DFT results

rhombohedral Hf3 S5 Se1 (R3, rhombohedral) was studied in TASK, where its calculated Eg (direct) equals 2.285 eV. When Hf3 S5 Se1 (alloy, P-3m1) is measured, the band gap is 1.73 eV (300 K, optical absorption edge).
Heusler MnCo2Si (biaxial ε∥ = -1.2%, (001) plane) was studied in PBEsol+SOC, where its density of electronic states g(E) within roughly 0.2 eV on either side of the Fermi level equals 0.307 states/eV per atom, its maximum spin magnetic moment on a single atom equals 2.921 μ_B and its largest single-atom μ_orb (magnitude) equals 0.026 μ_B. Experiment gives unstrained MnCo2Si (L21, Fm-3m) an ordered moment of 3.6 μB (for Mn).
orthorhombic Ta3 Ti2 W3 (Immm, orthorhombic) (external pressure of 4 GPa) was studied in r2SCAN, where its density of electronic states g(E) within roughly 0.2 eV on either side of the Fermi level equals 0.985 states/eV per atom.
orthorhombic Al2 Ba1 Pt1 (Cmcm, orthorhombic) was studied in PBEsol, where its density of electronic states g(E) within roughly 0.2 eV on either side of the Fermi level equals 0.603 states/eV per atom.
Within TM, rhombohedral Hf1 S6 Sn1 Ti1 (R-3, rhombohedral) (ordered, space group R-3, 100% unlike pairs) (remark: doubtful: it includes the strain energy of another functional's geometry) is found to have a total energy with respect to the R3-ordered phase of 0.098 meV atom⁻¹.
orthorhombic Mo1 Ni1 Ru5 Ti1 (Pmm2, orthorhombic) (in the TiMoNiAl5 lattice) was studied in r2SCAN, where its 589 nm reflectivity equals 69.21 %, its refractive index n (λ = 589 nm) equals 3.883, its extinction coefficient at 589 nm equals 5.157, its refractive index n (λ = 193 nm) equals 0.755 and its extinction coefficient at 193 nm equals 2.543.
C16H2Br2F10N4 (P-1) (at 2 GPa) was studied in GW (G0W0 from HSE06), where its calculated bandgap energy equals 4.4 eV.
monoclinic Al3 Ga1 In1 Sb5 (Cm, monoclinic) (+1.6% biaxial strain in (001), no Poisson relaxation) was studied in PBEsol, where its effective mass of electrons equals 0.04 m0.
Within PBEsol, tetragonal Fe1 Nd2 O6 Rh1 (P4/mmm, tetragonal) is found to have a magnetic moment of 1.0 μB per atom.
Within PBEsol, rhombohedral La1 Ni1 O2 (R-3m, rhombohedral) is found to have a formation energy per atom of -2.2 eV per atom.
Within PBEsol, Heusler-type Mn3Si (biaxial ε∥ = +1%, (001) plane) (remark: doubtful) is found to have a density of electronic states g(E) within roughly 0.2 eV on either side of the Fermi level of 0.971 states/eV per atom, a ⟨vF⟩ of 1.766 10⁵ m/s, an electron spin polarization in an energy window around EF of 75.65 %, a maximum spin magnetic moment on a single atom of 2.289 μ_B, a magnetocrystalline anisotropy K per atom (K > 0 for an easy axis) of -0.005 meV atom⁻¹ and a magnetocrystalline anisotropy energy density (positive for an easy axis) of -0.078 MJ/m³. Experimentally, unstrained Mn3Si (DO3, Fm-3m) has an ordered moment of 0.19 μB (for Mn, A,C site).
Al2GaP2As (I4mm) (+1.5% biaxial strain in the (110) plane, other dimensions held) was studied in HSE03, where its density of electronic states g(E) within roughly 0.2 eV on either side of the Fermi level equals 0.359 states/eV per atom.
monoclinic Br2 Ga1 I1 (C2/m, monoclinic) (external pressure of 4 GPa) was studied in r²SCAN+D3(BJ) (remark: doubtful), where its reciprocal of the direction-averaged inverse hole effective mass equals 1.282 m0.
Within MACE-MPA-0 (machine-learned potential), rhombohedral Pb2 S1 Se3 Zn2 (R3m, rhombohedral) is found to have a formation energy per atom of -0.5 eV per atom.
tetragonal Mo1 N1 Ti1 (I41md, tetragonal) was studied in PET-OMat-S (machine-learned potential), where its average volume per atom equals 12 A^3/atom.
Within HSE06, orthorhombic As1 C1 Lu3 (Cmcm, orthorhombic) (in the Sc3CAs lattice) is found to have a calculated bandgap energy of 0.0 eV.
VPO5 (P4/nmm) (started as P4/nmm) was studied in PET-OMAD-S (machine-learned potential), where its modulus of rigidity (Hill average) equals 31.59 GPa, its modulus of elasticity (Hill average) equals 78.45 GPa, its C11 equals 241.1 GPa, its C12 equals 89.98 GPa, its C13 equals 15.49 GPa and its C33 equals 18.80 GPa.
La2Ni17 (R-3m) (on the lattice of La2Fe17) was studied in PBEsol+DMFT, where its long-time d-shell moment in the paramagnet (maximum over sites) equals 0.326 μ_B, its max. d-shell μ_inst equals 1.034 μ_B and its mass enhancement m*/m equals 2.135.
Within MACE-MPA-0 (machine-learned potential), CoCr2Se4 (C2/m) is found to have an average volume per atom of 19 A^3/atom.
monoclinic Fe2 Ni5 Pt2 (C2/m, monoclinic) was studied in PBEsol, where its density of electronic states g(E) within roughly 0.2 eV on either side of the Fermi level equals 1.117 states/eV per atom, its electron spin polarization in an energy window around EF equals -66.97 % and its maximum spin magnetic moment on a single atom equals 2.738 μ_B.
Fe6Ga2N (Fm-3m) was studied in r2SCAN, where its crystallographic density Dx equals 7.788 g cm⁻³, its mean nearest-neighbour distance equals 2.105 Å, its lattice constant a equals 7.469 Å and its avg. 1NN shell distance (Fe site) equals 1.951 Å.
Ag5Zn4Al (P4/mmm) was studied in r2SCAN, where its crystallographic density Dx equals 8.805 g cm⁻³, its mean nearest-neighbour distance equals 2.723 Å, its lattice constant a equals 3.094 Å, its unit-cell parameter c equals 16.31 Å and its ⟨d⟩ from the Ag site to its 14 NNs equals 2.909 Å.
cubic Re3 Si1 (Pm-3n, cubic) was studied in HISS, where its density of electronic states g(E) within roughly 0.2 eV on either side of the Fermi level equals 0.689 states/eV per atom.
triclinic Mg4 O8 Sn1 Ti1 (P-1, triclinic) (biaxial ε∥ = -1%, (001) plane) was studied in r2SCAN, where its lattice constant a equals 5.638 Å, its lattice parameter b equals 5.944 Å, its unit-cell parameter c equals 6.037 Å, its crystallographic density Dx equals 3.887 g cm⁻³, its mean nearest-neighbour distance equals 1.948 Å and its shortest O–neighbor distance in the first coordination shell equals 1.936 Å.
Within PBEsol, orthorhombic Mn1 Ni5 Rh1 Ta1 (Pmmm, orthorhombic) (ε_[010] = -1.6%, uniaxial) is found to have an average volume per atom of 12 A^3/atom.
cubic Fe4 Nb1 Rh1 (F-43m, cubic) (uudd state) was studied in r2SCAN, where its magnetic moment equals 0.0 μB per atom.
Within r2SCAN, rhombohedral Cu1 F6 Rb1 (R-3m, rhombohedral) is found to have a formation energy per atom of -1.6 eV per atom.
Within PBEsol+DMFT, orthorhombic Pt5 V3 (Cmmm, orthorhombic) is found to have a long-time d-shell moment in the paramagnet (maximum over sites) of 0.624 μ_B, a max. d-shell μ_inst of 2.008 μ_B and a mass enhancement m*/m of 1.409.
Within r2SCAN, rhombohedral Al5 As1 Ga3 P7 (R3m, rhombohedral) is found to have a calculated bandgap energy of 1.8 eV.
Within PET-OMat-S (machine-learned potential), tetragonal Co2 Fe3 Mn2 (I4mm, tetragonal) is found to have a C44 of 100.7 GPa, a Poisson's ratio (Hill) of 0.245, a longitudinal wave velocity of the polycrystalline aggregate of 5.058 km/s, a transverse sound velocity vt of the polycrystalline aggregate of 2.938 km/s and a ΘD (elastic) of 434.9 K.
Within vdW-DF-C09, rhombohedral Re3 Te8 V1 (R-3m, rhombohedral) is found to have a density of electronic states g(E) within roughly 0.4 eV on either side of the Fermi level of 0.748 states/eV per atom.
tetragonal Al1 Mo1 Nb2 (P4/mmm, tetragonal) was studied in PBEsol (remark: without LO-TO splitting), where its top zone-centre optical mode equals 303 cm-1.